{"formula": "calcite-type gallium borate", "xc": "DFT-r2SCAN", "computed electronic band gap [eV]": 5.0}
{"formula": "HgIn2Se4 (mercury indium selenide)", "sg": "Fd-3m, #227", "xc": "DFT-HSE06", "computed electronic band gap [eV]": 0.4, "measured": "HgIn2Se4 (I-4): band gap 1.45 eV"}
{"formula": "Ag2Au3Fe3", "sg": "P4/mmm, #123", "xc": "DFT-r2SCAN", "computed electronic band gap [eV]": 0.0}
{"formula": "LaO6Rh3", "sg": "Cmcm, #63", "xc": "DFT-HSE06", "computed electronic band gap [eV]": 3.3}